Computed values

GGA-PBEsol gives trigonal GaAlN2 in P3m1, #156 (+2% [0001] uniaxial strain) a low-frequency dielectric constant of 9.6.
revPBE+D3 gives α-Ga4GeO8 a ΔEf of -1.81 eV atom⁻¹.
DFT-LDA gives orthorhombic MnCuP in Pnma, #62 (remark: doubtful) a unit-cell parameter a of 5.713 Å.
GGA-PBE predicts that β-Sn in I41/amd (-1.5% biaxial strain in the (001) plane) has a unit-cell parameter a of 5.843 Å, a c-axis length of 3.261 Å, a crystallographic density Dx of 7.082 g/cc, a mean nearest-neighbor separation of 3.033 Å, a minimum distance from Sn to its nearest neighbors of 3.033 Å and a longest center-to-vertex distance in the Sn coordination polyhedron of 3.261 Å. In the lab, unstrained Sn (bct, I41/amd) shows a = 5.83, c = 3.18 Å (293 K). In the lab, unstrained Sn (white tin, I41/amd) shows a density of 7.3 g/cm³ (293 K).
GGA-PBE predicts that BaNi2GaSi in I4mm has a crystallographic density Dx of 5.765 g/cc, a mean nearest-neighbor separation of 2.538 Å, a unit-cell parameter a of 4.212 Å, a c-axis length of 11.45 Å and a mean distance between the gallium site and the 4 closest atoms of 2.388 Å.
PBE+D3(BJ) predicts that tetragonal strontium pernitride (SrN2) in I4/mmm, #139 has a volume of 15.1 Å3/atom.
GGA-PBEsol predicts that trigonal Au2ClI in P3m1, #156 has a calculated Eg of 0.00 eV.
GGA-PBEsol predicts that tetragonal La2RuAlO6 in P4/mmm, #123 (P = 2.5 GPa) has an electronic density of states near the Fermi level (within about 0.2 eV) of 0.348 states/eV per atom and a DOS spin polarization near EF of -4.62 %.
r²SCAN predicts that rock-salt SnTe in Fm-3m (+2.4% uniaxial strain along [110]) has a strain energy Es of 2.850 meV/atom and a uniaxial stress (tension positive) of 1.152 GPa.
r²SCAN+D3(BJ) gives Ge2SiC in P-6m2 a calculated Eg of 0.00 eV.
GGA-PBE predicts that tetragonal Fe2Pt2Co3 in I4/mmm, #139 has a crystallographic density Dx of 12.63 g/cc, a mean nearest-neighbor separation of 2.559 Å, a unit-cell parameter a of 2.660 Å, a c-axis length of 25.22 Å and a mean distance between the cobalt site and the 12 closest atoms of 2.574 Å.
SCAN predicts that tetragonal Pb5S4Se in I-4m2, #119 (remark: doubtful: it includes the strain energy of another functional's geometry) has a ΔEf of -0.37 eV atom⁻¹.
SevenNet-0 (machine-learned potential) gives Mn6PbGe in P-6m2 a volume of 13.7 Å3/atom.
GGA-PBE predicts that Ca2CuFeO4 in P4/mmm (+3.6% biaxial strain in the (001) plane) has a magnetic moment of 0.43 Bohr magnetons per atom.
PBE+D3(BJ) gives trigonal CdHgSSe in P3m1, #156 a bulk modulus of 53 GPa.
PBE+D3(BJ) predicts that α-beryllium diiodide has a volume of 33.2 Å3/atom. Measurements on it find a volume of 34.29 Å³/atom (diffraction).
GGA-PBEsol gives CsCl-type LiAg in Pm-3m, #221 (remark: doubtful) an average Fermi velocity of 8.723 10⁵ m/s.
GGA-PBEsol gives monoclinic PbSi3C2Ge2 in Cm, #8 (biaxially strained by +0.5% in the (001) plane) a unit-cell parameter a of 11.01 Å, a b-axis lattice constant of 3.096 Å, a c-axis length of 8.596 Å, a crystallographic density Dx of 5.313 g/cc, a mean nearest-neighbor separation of 2.102 Å and a minimum distance from Si to its nearest neighbors of 1.842 Å.
PET-MAD-S 1.6 (machine-learned potential) predicts that tetragonal Cu4SbAs in P4mm, #99 (biaxially strained by +0.75% in the (001) plane) has a volume of 15.2 Å3/atom.
PET-MAD-S 1.6 (machine-learned potential) predicts that Cu2InAlO4 in C2/m (+0.8% uniaxial strain along [010]) has a volume of 11.8 Å3/atom.
GGA-PBE predicts that rhombohedral AgCo in R-3m, #166 has an electronic density of states near the Fermi level (within about 0.2 eV) of 1.038 states/eV per atom, an average Fermi velocity of 3.461 10⁵ m/s, a DOS spin polarization near EF of -71.67 % and a max. atomic spin moment ms of 1.764 μB.
GGA-PBEsol gives trigonal Cu2AlGaO4 in P-3m1, #164 a low-frequency dielectric constant of 10.0.
MACE-MPA-0 (machine-learned potential) predicts that CeC3O6H3 in R3m (-1% biaxial strain in the (0001) plane) has a strain energy Es of 0.892 meV/atom and a ⟨σ∥⟩ (tension positive) of -1.379 GPa.
EAM (force field) predicts that α-Ti in P63/mmc has an elastic stiffness c44 of 36.39 GPa. In the lab, it shows a C44 of 46.7 GPa (single crystal, 300 K).
DFT-LDA gives hexagonal NiVS4 in P-6m2, #187 a magnetic moment of 0.00 Bohr magnetons per atom.
LAK predicts that orthorhombic MoAg in Cmmm, #65 (biaxially strained by -1.2% in the (010) plane) has an electronic density of states near the Fermi level (within about 0.2 eV) of 0.733 states/eV per atom and an average Fermi velocity of 5.553 10⁵ m/s.
GGA-PBE predicts that tetragonal Ca3Co4Cd8 in I4/mmm, #139 has a unit-cell parameter a of 9.487 Å and a c-axis length of 13.47 Å.
GGA-PBE gives rhombohedral InBNAs in R3m, #160 (remark: doubtful: it includes the strain energy of another functional's geometry) a ΔEf of -0.06 eV atom⁻¹.
DFT-LDA predicts that orthorhombic Ca2MgPdZn in Imm2, #44 has an electronic density of states near the Fermi level (within about 0.2 eV) of 0.593 states/eV per atom.
GGA-PBE gives Ti3Ni3Ga2B in Amm2 a calculated Eg of 0.00 eV.
r²SCAN gives tetragonal NaMn2InTe4 in I-42m, #121 (+4.5% [110] uniaxial strain) (remark: doubtful) a directional harmonic mean hole mass ⟨1/mh*⟩⁻¹ of 1.960 m_0.
GGA-PBEsol predicts that Li3Ag3SbAs in P3m1 has an electronic density of states near the Fermi level (within about 0.2 eV) of 0.087 states/eV per atom.